At the LDA level, IrPt (P4/mmm) shows a density of states within about 0.4 eV of the Fermi energy of 1.300 states/eV per atom.
According to r²SCAN, LaRuSi3 (I4mm) has a formation energy of -0.7 eV per atom.
According to PBEsol, SrGaGeH (P3m1) (+3% biaxial strain in the (0001) plane) has an ε⊥ (normal to the (0001) plane) of -1.913 %.
Experimentally, IrO2 (P42/mnm) at ambient pressure has a volume of 10.68 Å³/atom (diffraction). According to PBEsol, rutile IrO2 (at 3 GPa) has a mean atomic volume of 10 Å3/atom.
According to GLLB-SC, InAl2N3 (I-4m2) (-4.5% biaxial strain in the (001) plane) (remark: doubtful) has a directional harmonic mean hole mass ⟨1/mh*⟩⁻¹ of 0.556 m_0.
At the PET-OMAD-S+D3(BJ) (machine-learned potential) level, berndtite (SnS2) (P-3m1) (-0.5% biaxial strain in the (0001) plane) shows a strain-induced change in total energy of 0.483 meV atom⁻¹ and an average in-plane stress (tensile positive) of -0.739 GPa.
According to PBE, AuCuAl (F-43m) has a density of states within about 0.2 eV of the Fermi energy of 0.355 states/eV per atom and an avg. Fermi velocity vF of 11.82 10⁵ m/s.
Measurements on NbC (Fm-3m) at ambient pressure find a zone-centre TO phonon of 17 THz, or 567 cm⁻¹ (zone-centre optical mode, TO and LO not distinguished). At the PET-OMAD-S (machine-learned potential) level, rock-salt NbC (at 2 GPa) (remark: without LO-TO splitting) shows a maximum zone-center phonon frequency (no LO-TO splitting) of 525 cm-1.